Calculated properties

Formula  Space group  System  expt.  Method  Remark  Energy of formation [eV per atom]
tetradymite-type Bi2Se2Te  -  -  formation enthalpy = -128 kJ/mol  r²SCAN+D3(BJ)  -  -0.35
Hf1 Pt1 S2 Te2  Pm, #6  free-standing 2D crystal, 1 layer  -  rev-vdW-DF2  -  -0.74
Bi2 Cs1 F8 Rb1  P2/m, #10  -  -  r2SCAN meta-GGA  -  -2.73
Al1 In3 N1 Sb3  R3m, #160  -  -  rev-vdW-DF2  -  0.02
wurtzite BN  -  -  formation enthalpy = -263.2 kJ/mol (powder, 298.15 K, fluorine bomb calorimetry)  DFT-LDA  -  -1.58
O8 Sc1 Ta2 Y1  P2, #3  -  -  r2SCAN meta-GGA  -  -3.54
InGa2As2Sb  P3m1  -  -  r²SCAN+D3(BJ)  doubtful: it includes the strain energy of another functional's geometry  -0.25
C2 Hf3 N6 Nb5  Amm2, #38  -  -  DFT (PBE)  -  -1.20
Sb4Se2STe3  C2/m  -  -  DFT (PBE)  -  -0.17
Cd2Mg3ZnO6  Cm  -  -  MACE-MPA-0 (machine-learned potential)  -  -2.01
Sc4ZrTi2O12  R-3  -  -  DFT (PBE)  -  -3.31
Ga3 Se2 Te1  -  free-standing 2D crystal  -  revPBE+D3(BJ)  doubtful: it includes the strain energy of another functional's geometry  -0.38
InAlBN3  Cm  -  -  revPBE  doubtful: it includes the strain energy of another functional's geometry  -0.47
H2 O4 P1 Rb1  P2_1/m, #11  -  H2 O4 P1 Rb1 (I-42d): formation enthalpy = -1569.7 kJ/mol (298 K)  DFT (PBE)  -  -1.82
Al2PSb  R3m  -  -  LAK  doubtful: it includes the strain energy of another functional's geometry  -0.39
AgAuHgSiTe4  I-4  -  -  DFT-LDA  -  -0.05
Ge5 Si9  Imm2, #44  -  -  DFT (PBE)  doubtful: it includes the strain energy of another functional's geometry  0.02
3R-NbSe2  R3m, #160  -  -  PBE+D3(BJ)  -  -0.85
Cr1 Mo1 O12 W2  Amm2, #38  -  -  DFT (PBEsol)  -  -1.94
Al2 Ga1 In1 Sb4  R3m, #160  -  -  DFT (PBEsol)  -  -0.09
Ag1 Zn3  P-6m2, #187  -  Ag1 Zn3 (P63/mmc): formation enthalpy = -21.8 kJ/mol (298 K)  DFT (PBE)  -  -0.03
Si1 Sn1  Pmma, #51  -  -  rSCAN  doubtful: it includes the strain energy of another functional's geometry  0.16
3R-WS2  -  free-standing 2D crystal, 1 layer  -  DFT-LDA  doubtful: it includes the strain energy of another functional's geometry  -0.98
Ca2 Cd1 F8 Mg1  Pmm2, #25  -  -  DFT (PBE)  -  -3.37
Bi2 Mg1 Ti1 Zr2  Immm, #71  -  -  DFT (PBE)  -  -0.17
Te2 Zr1  P-3m1, #164  free-standing 2D crystal, 1 layer  -  PBE+rVV10L  doubtful: it includes the strain energy of another functional's geometry  -0.78
B20 NiSi  -  -  NiSi (Pnma): formation enthalpy = -89.6 kJ/mol, or -0.464 eV/atom (298 K)  DFT-LDA  doubtful: it includes the strain energy of another functional's geometry  -0.50
Al1 As3 Ga1 In1  P6_3mc, #186  -  -  MACE-MPA-0 (machine-learned potential)  -  -0.33
In1 N5 Sc4  C2/m, #12  -  -  DFT-LDA  doubtful: it includes the strain energy of another functional's geometry  -2.08
Cu2 O5 S1  C2/m, #12  -  formation enthalpy = -917 kJ/mol (powder, 298.15 K, HCl solution calorimetry)  MACE-MPA-0 (machine-learned potential)  -  -1.09
Al1 Cr1 Mo1  I4mm, #107  -  -  DFT (PBE)  doubtful: it includes the strain energy of another functional's geometry  -0.10
C6 Si1 Sn5  P31m, #157  -  -  r2SCAN meta-GGA  -  0.55